{"compound": "rhombohedral chromium(III) chloride (CrCl3)", "space_group": "#167", "experimental value": "CrCl3 (monoclinic layered, C2/m): optical gap = 3.1 eV (optical transmission)", "method": "DFT (PBE)", "calculated lowest direct bandgap [eV]": 0.69}
{"compound": "orthorhombic Ni4CuO5", "space_group": "#63", "method": "r2SCAN+rVV10", "net magnetization [μB/atom]": 0.00}